Simulation summary

GGA-PBEsol predicts that AgPt$_{2}$Mn (P2/m) has an electronic density of states near the Fermi level (within about 0.4 eV) of 0.687 states/eV per atom and a maximum spin magnetic moment on a single atom of 3.404 μB.
HSE gives a Sc$_{\mathrm{Nb}}$ center in rocksalt NbC (Fm$\bar{3}$m) (on 1 of 16 sublattice sites) an electronic density of states near the Fermi level (within about 0.4 eV) of 0.306 states/eV per atom.
r²SCAN+rVV10 gives Pt$_{4}$SSe$_{4}$Te$_{3}$ (P1) an electronic density of states near the Fermi level (within about 0.4 eV) of 0.302 states/eV per atom.
r²SCAN predicts that Ni$_{2}$FeMn$_{2}$ (C2/m) (remark: doubtful: the cells may be in different spin or electronic states, so their differences needn't come from the stated change) has an electronic density of states near the Fermi level (within about 0.4 eV) of 1.076 states/eV per atom and a spin polarisation near the Fermi level of -18.99 %.
HSE predicts that MnN (Fm$\bar{3}$m) (remark: not the ground state) has an electronic density of states near the Fermi level (within about 0.4 eV) of 0.281 states/eV per atom, a spin polarisation near the Fermi level of 48.11 % and a maximum spin magnetic moment on a single atom of 3.463 μB. Experimentally, MnN (theta-MnN, tetragonally distorted NaCl type, I4/mmm) has an ordered moment of 3.3 μB (for Mn, 300 K, neutron powder diffraction).
r²SCAN predicts that Co$_{2}$USi$_{2}$ (Fmmm) has an electronic density of states near the Fermi level (within about 0.4 eV) of 0.669 states/eV per atom, a spin polarisation near the Fermi level of 17.01 % and a maximum spin magnetic moment on a single atom of 2.105 μB.
HSE predicts that a neutral N vacancy in K2CuPbN6O12 (Fmmm) (44-atom cell) has an electronic density of states near the Fermi level (within about 0.4 eV) of 0.001 states/eV per atom, a cell spin magnetic moment of 3 μB and a maximum spin magnetic moment on a single atom of 0.679 μB.
GGA-PBEsol predicts that Cr substituting for V (site 2 of 2) in Ta2WV3C6 (P-1) (1 in 6) has an electronic density of states near the Fermi level (within about 0.4 eV) of 0.466 states/eV per atom, a spin polarisation near the Fermi level of 2.81 %, a cell spin magnetic moment of 1.038 μB and a maximum spin magnetic moment on a single atom of 1.208 μB.
LDA predicts that IrO$_{2}$ (P4$_{2}$/mnm) has an electronic density of states near the Fermi level (within about 0.4 eV) of 0.467 states/eV per atom.
GGA-PBEsol gives a Pd$_{\mathrm{Pt}}$ center (site 2 of 3) in Cu$_{4}$Pt$_{5}$Mo (P4/mmm) (20% Pd doping) an electronic density of states near the Fermi level (within about 0.4 eV) of 0.887 states/eV per atom.
r²SCAN+SOC predicts that Ga$_{4}$Rh$_{3}$ (R$\bar{3}$m) has an electronic density of states near the Fermi level (within about 0.4 eV) of 0.414 states/eV per atom.
r²SCAN gives a neutral V$_{\mathrm{Al}}$ center in Al$_{2}$Cu$_{2}$AgPt$_{3}$ (Pmmm) (32-atom supercell) an electronic density of states near the Fermi level (within about 0.4 eV) of 0.238 states/eV per atom.
GGA-PBEsol gives a neutral In vacancy (site 2 of 4) in Au5Ag3In6Sn2 (Pmm2) (32-atom cell) an electronic density of states near the Fermi level (within about 0.4 eV) of 0.334 states/eV per atom.
GGA-PBEsol predicts that a neutral In vacancy (site 2 of 2) in CaIn6Ga (P4/mmm) (32-atom cell) has an electronic density of states near the Fermi level (within about 0.4 eV) of 0.473 states/eV per atom.
r²SCAN gives a neutral Ni$_{\mathrm{Zn}}$ center in Zn$_{2}$Ni$_{6}$C (Fm$\bar{3}$m) (36-atom supercell) an electronic density of states near the Fermi level (within about 0.4 eV) of 0.571 states/eV per atom, a spin polarisation near the Fermi level of -20.29 %, a cell spin magnetic moment of 1.86 μB and a maximum spin magnetic moment on a single atom of 0.990 μB.
r²SCAN+rVV10 gives a neutral V$_{\mathrm{Pd}}$ center (site 1 of 7) in Pd$_{13}$Pt$_{2}$ (P$\bar{1}$) (30-atom supercell) an electronic density of states near the Fermi level (within about 0.4 eV) of 1.601 states/eV per atom.